{"formula": "Cd4S3Te", "sg": "Cm", "xc": "LDA", "mean atomic volume [A^3/atom]": 26.5}
{"formula": "GaSb-I", "case": "+2.25% shear strain between [110] and [001]", "xc": "vdW-DF-C09", "remark": "without LO-TO splitting", "ω_max(Γ) [cm-1]": 225, "experimental value": "GaSb (F-43m): highest zone-centre phonon = 226 cm⁻¹ (by Raman scattering, on a bulk sample)"}